DFT results

GeSi3 (R-3), +1% biaxial strain in the (0001) plane by GFN1-xTB (tight binding) → density of states within about 0.2 eV of the Fermi level 0.132 states/eV per atom, energy relative to the unstrained cell 1.648 meV/atom, mean in-plane stress, positive in tension 1.275 GPa
YHfCu2 (P4/mmm) by r2SCAN+SOC → density of states within about 0.2 eV of the Fermi level 0.921 states/eV per atom, mean Fermi velocity 2.905 10⁵ m/s
Mg2Pd3Ga (P-3m1), keeping the Mg2Pd3Sn lattice by DFT-PBEsol → density of states within about 0.2 eV of the Fermi level 0.416 states/eV per atom, Drude plasma energy (mean over directions) 6.881 eV, Drude plasma energy (in the basal plane) 6.958 eV, Drude plasma energy (along c) 6.726 eV, resistivity times mean free path, ρλ (mean over directions) 9.057 10⁻¹⁶ Ω m², resistivity times mean free path, ρλ (in the basal plane) 8.808 10⁻¹⁶ Ω m²
Mg2HfIn (P4/mmm) by r2SCAN+SOC → density of states within about 0.2 eV of the Fermi level 0.402 states/eV per atom, mean Fermi velocity 5.423 10⁵ m/s
Ir2CuAl (P4mm) by r2SCAN+rVV10 → density of states within about 0.2 eV of the Fermi level 0.712 states/eV per atom, mean Fermi velocity 3.680 10⁵ m/s
TaGe (I4_1/amd) by optB88-vdW → density of states within about 0.2 eV of the Fermi level 0.780 states/eV per atom, mean Fermi velocity 4.457 10⁵ m/s
NiPt (R-3m), biaxial ε∥ = +0.75%, (10-10) plane by DFT-PBEsol → density of states within about 0.2 eV of the Fermi level 1.488 states/eV per atom, mean Fermi velocity 3.323 10⁵ m/s, spin polarisation near the Fermi level -64.82 %, largest spin moment on one atom 0.772 μB, energy relative to the unstrained cell 1.911 meV/atom, mean in-plane stress, positive in tension 3.043 GPa [observed: unstrained Ni0.5Pt0.5 (alloy, Fm-3m): ordered moment 0.28 μB (for Ni, magnetic diffuse neutron scattering)]
TiTaZn4 (P4/mmm) by HSEsol+SOC → density of states within about 0.2 eV of the Fermi level 0.319 states/eV per atom
CdPtSn2O6 (Cmmm) by rVV10 → density of states within about 0.2 eV of the Fermi level 0.077 states/eV per atom
ordered TiGa0.5Al1.5 (Cmmm) by DFT-r2SCAN → density of states within about 0.2 eV of the Fermi level 0.391 states/eV per atom, Drude plasma energy (mean over directions) 3.780 eV, resistivity times mean free path, ρλ (mean over directions) 17.73 10⁻¹⁶ Ω m²
ordered W0.25Mo0.75Ru (P-6m2) by DFT-r2SCAN → density of states within about 0.2 eV of the Fermi level 0.829 states/eV per atom
TaSi4C5 (P3m1) by GFN1-xTB (tight binding) → density of states within about 0.2 eV of the Fermi level 0.365 states/eV per atom
Zr2MoPd (P4/mmm) by DFT-PBEsol → density of states within about 0.2 eV of the Fermi level 0.647 states/eV per atom, mean Fermi velocity 3.675 10⁵ m/s, shear modulus (Hill average) 50.56 GPa, Young's modulus (Hill average) 137.1 GPa, elastic constant C11 250.8 GPa, elastic constant C12 125.1 GPa
K2LaRuO6 (Fm-3m) by SG4 → density of states within about 0.2 eV of the Fermi level 0.455 states/eV per atom
dihafnium sulfide (Hf2S) (P6_3/mmc), biaxial ε∥ = -1.5%, (0001) plane by GW (G0W0 from PBEsol) (remark: doubtful) → density of states within about 0.2 eV of the Fermi level 0.436 states/eV per atom
rhombohedral LaFeO3 (R-3c), +1.2% biaxial strain in the (0001) plane by DFT-r2SCAN → density of states within about 0.2 eV of the Fermi level 0.134 states/eV per atom, spin polarisation near the Fermi level -15.55 %, largest spin moment on one atom 4.066 μB, energy relative to the unstrained cell 3.696 meV/atom, mean in-plane stress, positive in tension 4.161 GPa [observed: unstrained LaFeO3 (Pnma): ordered moment 4.6 μB (for Fe)]
MgSi4 (I4/m) by DFT-PBEsol → density of states within about 0.2 eV of the Fermi level 0.368 states/eV per atom, Drude plasma energy (mean over directions) 9.118 eV, Drude plasma energy (in the basal plane) 8.331 eV, Drude plasma energy (along c) 10.52 eV, resistivity times mean free path, ρλ (mean over directions) 7.446 10⁻¹⁶ Ω m², resistivity times mean free path, ρλ (in the basal plane) 8.462 10⁻¹⁶ Ω m²
Nb2W3Mo4 (P-3m1) by DFT-r2SCAN → density of states within about 0.2 eV of the Fermi level 0.437 states/eV per atom
Sc3RuAg2 (P4/mmm), uniaxial [001] strain of +2%, laterally clamped by HSEsol → density of states within about 0.2 eV of the Fermi level 0.513 states/eV per atom, energy relative to the unstrained cell 3.134 meV/atom, uniaxial stress, positive in tension 2.844 GPa
ScMnAsO (P4/nmm), biaxial ε∥ = +1%, (001) plane by PBEsol+SOC → density of states within about 0.2 eV of the Fermi level 0.524 states/eV per atom, largest spin moment on one atom 1.998 μB, largest orbital moment on one atom, in size 0.032 μB
boron phosphide (BP) (Fm-3m) by vdW-DF3-opt2 → density of states within about 0.2 eV of the Fermi level 0.379 states/eV per atom, mean Fermi velocity 11.02 10⁵ m/s, energy relative to the zinc blende structure 1045 meV/atom
TiPdGe (P-62m), +3.6% biaxial (0001) strain at constant perpendicular cell length by DFT (LDA) → density of states within about 0.2 eV of the Fermi level 0.515 states/eV per atom, energy relative to the unstrained cell 42.97 meV/atom, mean in-plane stress, positive in tension 11.79 GPa
Pb5Ge2Si3 (R3m) by DFT-HSE06 → density of states within about 0.2 eV of the Fermi level 0.395 states/eV per atom
WSnS2Se2 (P-3m1) by PBEsol+SOC → density of states within about 0.2 eV of the Fermi level 0.245 states/eV per atom
Pt2Cu5Ni (I4/mmm) by AM05 (remark: doubtful: the average over energy may be far from the value at the Fermi level itself, and can even change the other way) → density of states within about 0.2 eV of the Fermi level 0.772 states/eV per atom
Mg4AgCu (I422) by DFT (LDA) → density of states within about 0.2 eV of the Fermi level 0.322 states/eV per atom
HfTaNbC2 (Imm2), biaxial ε∥ = -1%, (001) plane by MS-PBEl → density of states within about 0.2 eV of the Fermi level 0.278 states/eV per atom
In4AsBi3 (R3m), keeping the Ga4AsBi3 lattice by DFT-PBEsol → density of states within about 0.2 eV of the Fermi level 0.079 states/eV per atom
Ca2PdInN (P4/mmm) by DFT-PBEsol → density of states within about 0.2 eV of the Fermi level 0.676 states/eV per atom, shear modulus (Hill average) 38.51 GPa, Young's modulus (Hill average) 98.42 GPa, elastic constant C11 131.2 GPa, elastic constant C12 13.09 GPa, elastic constant C13 59.95 GPa
TaNi6Sn (P4/mmm), +2% biaxial strain in the (110) plane by LDA (VWN) → density of states within about 0.2 eV of the Fermi level 0.620 states/eV per atom
ZrTa2C (Cmmm), biaxial ε∥ = +1%, (001) plane by HISS → density of states within about 0.2 eV of the Fermi level 0.458 states/eV per atom, mean Fermi velocity 4.733 10⁵ m/s, energy relative to the unstrained cell 5.039 meV/atom, mean in-plane stress, positive in tension 4.777 GPa
SrPt3Si2 (P6/mmm) by DFT-PBEsol (remark: doubtful) → density of states within about 0.2 eV of the Fermi level 0.529 states/eV per atom